We ran PBEsol on Pb4C3Ge in P-4m2, no. 115 (at 2 GPa) and found that its atomic volume is 20.9 Å³ per atom.
When Ga4Al2P3As3 in P3m1, no. 156 (+0.5% uniaxial strain along [11-20]) is calculated with PET-OMat-S+D3(BJ) (machine-learned potential), the atomic volume is 21.6 Å³ per atom.
When ordered ZnS0.2Te0.8 in R3m, no. 160 is calculated with PBEsol, the atomic volume is 26.2 Å³ per atom.
When GeSn2N4 in P21/m, no. 11 (+1% uniaxial strain along [001]) is calculated with AM05, the atomic volume is 15.6 Å³ per atom.
We ran bond-order (force field) on ordered Zn0.5Cd0.5Te in P3m1, no. 156 and found that its atomic volume is 30.7 Å³ per atom.
We ran non-SCC DFTB (tight binding) on 3C-silicon carbide (-1% uniaxial strain along [001]) and found that its atomic volume is 10.5 Å³ per atom. In experiments on unstrained SiC (F-43m), the volume is 10.35 Å³/atom (diffraction).
When ordered W0.5Mo0.5SeTe in P-6m2, no. 187 (+0.75% biaxial strain in the (0001) plane) is calculated with r²SCAN+D3(BJ), the atomic volume is 23.1 Å³ per atom.
When Er3Co6Si2 in Im-3m is calculated with PBE, the atomic volume is 14.8 Å³ per atom.
When ordered Ca3Sn0.5Ge0.5O in P4/mmm, no. 123 (+2.4% biaxial strain in the (001) plane) is calculated with LDA, the atomic volume is 21.4 Å³ per atom.
We ran PBEsol on zinc tin nitride in F-43m, no. 216 and found that its atomic volume is 13.7 Å³ per atom.
We ran r²SCAN+D3(BJ) on bcc sodium (at 4 GPa) and found that its atomic volume is 26.8 Å³ per atom. In experiments on Na (Im-3m) at ambient pressure, the volume is 37.98 Å³/atom (78 K, diffraction).
We ran PET-MAD-S 1.6 (machine-learned potential) on sodium hexafluoroarsenate in R-3, no. 148 and found that its atomic volume is 12.1 Å³ per atom.
When Ge2BiAsTe5 in P3m1, no. 156 (P3m1 order with 10% unlike pairs) is calculated with rev-vdW-DF2, the atomic volume is 29.1 Å³ per atom.
We ran SevenNet-l3i5 (machine-learned potential) on ordered KTa0.5Nb0.5O3 in R3m, no. 160 (-3% biaxial strain in the (11-20) plane) and found that its atomic volume is 12.9 Å³ per atom.
When SnSi2Ge3 in P3m1 (+1% biaxial strain in the (0001) plane) is calculated with PBEsol, the atomic volume is 24.0 Å³ per atom.
We ran PBE on In6PtGe2O9 in Fm-3m, no. 225 (+1.5% biaxial strain in the (001) plane) and found that its atomic volume is 15.0 Å³ per atom. Experimentally, unstrained In6PtGe2O9 (Fm-3m) has a volume of 14.14 Å³/atom (293 K, diffraction).
We ran r2SCAN on IrRu3 in Pm-3m and found that its atomic volume is 13.7 Å³ per atom.
When NiCr2Se4 in Fd-3m, no. 227 (-1.5% uniaxial strain along [001]) is calculated with MACE-MPA-0 (machine-learned potential), the atomic volume is 19.3 Å³ per atom.
We ran PBE+D3(BJ) on ordered InSe0.75S0.25 in R3m, no. 160 (-1.6% biaxial strain in the (0001) plane) and found that its atomic volume is 28.0 Å³ per atom.
When cubic Cu2Se in Fm-3m is calculated with r2SCAN, the atomic volume is 16.1 Å³ per atom. Experimentally, Cu2Se (F-43m) has a volume of 16.60 Å³/atom (diffraction).
When cubic germanium telluride is calculated with r2SCAN, the atomic volume is 26.4 Å³ per atom. In experiments on GeTe (Fm-3m), the volume is 27.16 Å³/atom (diffraction).
When InGa2As3 in Cm, no. 8 is calculated with PET-MAD-S 1.6+D3(BJ) (machine-learned potential), the atomic volume is 24.3 Å³ per atom.
When SnPt3SSe7 in P3m1, no. 156 is calculated with GFN1-xTB (tight binding), the atomic volume is 18.6 Å³ per atom.
When wurtzite indium antimonide in P63mc, no. 186 is calculated with PBEsol, the atomic volume is 34.6 Å³ per atom. In experiments on InSb (F-43m), the volume is 33.85 Å³/atom (diffraction).